compound; space group; case; method; volume [Å³ per atom]; experiment
2H-InAs; -; +1.5% isotropic strain within the (0001) plane; GFN1-xTB (tight binding); 28.6; unstrained InAs (F-43m): volume = 27.79 Å³/atom (diffraction)
zinc-blende CuCl; F-43m, #216; -; PBE; 20.0; volume = 19.90 Å³/atom (diffraction)
NbMoCN; R3m, #160; -; PET-MAD-S 1.6 (machine-learned potential); 10.8; -
anti-CdI2-type Ti2O; P-3m1; +1% biaxial strain in the (0001) plane; GFN1-xTB (tight binding); 12.7; -
Y3TlZnP4; P-43m; +0.8% biaxial strain in the (001) plane; PBE; 30.6; -
KNaGeAs2; Ima2; -; PBE; 29.2; -
VMoN₂; P6₃/mmc, #194; P-3m1 ordering, 25% unlike pairs; PBEsol; 9.2; -
BaAgBi; P63/mmc; at 1.5 GPa; optB88-vdW; 32.9; BaAgBi (P63/mmc) at ambient pressure: volume = 32.17 Å³/atom (293 K, diffraction)
ScInGa2O6; R3; -1.5% biaxial strain in the (0001) plane; SevenNet-0+D3(BJ) (machine-learned potential); 10.9; -
Pb₂NbSnO₆; P4/mmm, #123; -; AM05; 13.6; -
C54 TiSi2; Fddd; -; LDA; 13.5; volume = 14.14 Å³/atom (diffraction)
Al₃PAs₂; P3m1, #156; -; PBE; 22.6; -